{"compound": "Hf₂ZrTiO₈", "space_group": "C222", "system": "+1.2% equibiaxial strain in (001)", "method": "HSE06+D3(BJ)-ATM", "theoretical smallest direct gap [eV]": 4.647}
{"compound": "Pb₂HfSnO₆", "space_group": "Pmm2", "system": "uniaxial strain ε = +0.8% along [100]", "method": "HSE06@PBE", "theoretical smallest direct gap [eV]": 3.728}
{"compound": "Sc₂LuAlO₆", "space_group": "P6̄m2", "system": "at 3 gigapascals", "method": "optB88-vdW", "theoretical smallest direct gap [eV]": 3.561}
{"compound": "layered hexagonal aluminium nitride", "space_group": "P6₃/mmc", "system": "+1.5% equibiaxial strain in (101̄0)", "method": "DFT (PBE)", "theoretical smallest direct gap [eV]": 3.084, "measured": "AlN (F-43m): smallest direct gap 5.93 eV (film, spectroscopic ellipsometry)"}
{"compound": "ordered SnS₁.₂₅Se₀.₇₅", "space_group": "Cm", "method": "HSE06@PBE", "theoretical smallest direct gap [eV]": 1.292, "measured": "SnS1.25Se0.75 (alloy, P-3m1): optical gap 1.71 eV (300 K, piezoreflectance)"}
{"compound": "1T-hafnium(IV) selenide", "space_group": "P3̄m1", "system": "+1.5% equibiaxial strain in (0001)", "method": "rev-vdW-DF2", "theoretical smallest direct gap [eV]": 1.298, "measured": "unstrained HfSe2 (1T, P-3m1): smallest direct gap 2.02 eV (reflectivity)"}
{"compound": "Ga2BAs3", "space_group": "P3m1", "system": "+1% biaxial strain in the (0001) plane", "method": "r2SCAN meta-GGA", "theoretical smallest direct gap [eV]": 0.267}
{"compound": "anatase hafnium(IV) oxide", "method": "HSE06 hybrid DFT", "theoretical smallest direct gap [eV]": 6.312, "measured": "HfO2 (phase not stated): smallest direct gap 5.9 eV"}
{"compound": "ordered W₀.₂₅Mo₀.₇₅S₂", "space_group": "P6̄m2", "system": "-2% equibiaxial strain in (0001)", "method": "PBE+D3(BJ)", "theoretical smallest direct gap [eV]": 1.829}
{"compound": "InAlSe3", "space_group": "C2/m", "system": "+4.5% uniaxial strain along [100]", "method": "DFT (PBE)", "remark": "doubtful: the gap is so narrow that the bands may be crossed or inverted", "theoretical smallest direct gap [eV]": 0.077}
{"compound": "4H-zinc monosulfide", "system": "-1.5% equibiaxial strain in (0001)", "method": "HSE06 hybrid DFT", "theoretical smallest direct gap [eV]": 3.221, "measured": "unstrained ZnS (4H, P63mc): band gap 3.85 eV"}
{"compound": "MgZnO2", "space_group": "R-3m", "system": "+1.2% shear strain between [11-20] and [1-100]", "method": "DFT (PBE)", "theoretical smallest direct gap [eV]": 2.041, "measured": "MgZnO2 (alloy, P63mc): band gap 4.5 eV (film)"}
{"compound": "AlBN₂", "space_group": "Aem2", "method": "PBE0@PBE", "theoretical smallest direct gap [eV]": 5.254}
{"compound": "ordered AlP₀.₅As₀.₅", "space_group": "R3m", "system": "+1.2% equibiaxial strain in (0001)", "method": "HSE06@PBE", "theoretical smallest direct gap [eV]": 2.731}
{"compound": "berlinite aluminium orthophosphate", "system": "-2% equibiaxial strain in (0001)", "method": "HSE06@PBE", "theoretical smallest direct gap [eV]": 7.539}
{"compound": "InGaAlP₃", "space_group": "P3m1", "method": "HSEsol", "theoretical smallest direct gap [eV]": 1.921}